Hf-Zr-Au-Ag compound HfZrAuAg (P4mm), (110)-oriented surface, 12.2 Å slab; PBEsol; WF 4.30 eV
Sr3BiO6 (strontium bismuth oxide) (R-3), Fe(Bi) center, 1 of 4 replaced; TASK; near-Fermi-level density of states (DOS, window half-width ≈ 0.4 eV) 0.602 states/eV per atom; near-EF spin polarization 12.69 %; total spin moment ms of the cell 3.31 μB; maximum spin magnetic moment on a single atom 2.583 μB
Co6Cu (C2/m), (001) surface, 7.3 Å film; PBEsol; average nearest-neighbor distance 2.362 Å; film thickness t from the outermost nuclear positions 6.026 Å; shortest nearest-neighbor distance 2.336 Å
V-Mn-Ga compound VMnGa (I4mm), (100)-oriented surface, 11.8 Å slab; r2SCAN (remark: doubtful); WF 3.83 eV
Ti4N2PSb (P-6m2), neutral Ti(Sb) center, 32-site supercell, all Δμ = 0 relative to the elemental phases; LDA (remark: doubtful: it includes the strain energy of another functional's geometry); E_form 0.91 eV
Mg2CdY3Au2Ag (Amm2); SCAN (remark: doubtful: it includes the strain energy of another functional's geometry); mixing enthalpy with respect to P-62m Mg3Y3Au2Ag and P-62m Cd3Y3Au2Ag -11.79 meV/atom
Pd-Au-Sn compound Pd4Au3Sn2 (C2/m); optPBE-vdW; near-Fermi-level density of states (DOS, window half-width ≈ 0.2 eV) 0.322 states/eV per atom
Fe2PtNi (I4/mmm); HISS; near-Fermi-level density of states (DOS, window half-width ≈ 0.4 eV) 0.307 states/eV per atom; near-EF spin polarization -47.09 %; maximum spin magnetic moment on a single atom 3.354 μB
Sr2PdO4 (strontium palladium oxide) (Pbam), (010)-oriented surface, 4.9 Å slab; HSE06; calculated lowest direct bandgap 2.230 eV
Ge2N2O (Cmc2_1); HSE06; volume 13.9 Å^3/atom [measured: volume 13.68 Å³/atom (diffraction)]
CuTiGe (P63mc), (11-20) surface, 8.1 Å film; r2SCAN; surface energy σ 1.71 J m-2
HfNbCSn (P6_3mc); HSE06; calculated bandgap energy 0.00 eV
TlAsSe3 (P21); PBEsol; a-axis length 4.873 Å; unit cell dimension b 7.897 Å; length of lattice vector c 7.345 Å; mass per unit volume 6.178 g/cm^3; average nearest-neighbor distance 2.520 Å; conventional unit-cell parameter β 100.9 degrees
Zr3InN (zirconium indium nitride) (Cmcm), P(N) center, 1 of 6 replaced; HSE06; substitutional energy 1.22 eV
CsCuAs (cesium copper arsenide) (C2/m); SevenNet-0 (machine-learned potential); formation energy per atom -0.31 eV per atom
Sc-Pd-Sn compound ScPd2Sn (P6_3/mmc); PBEsol (remark: without LO-TO splitting); maximum zone-center phonon frequency (no LO-TO splitting) 213 cm^-1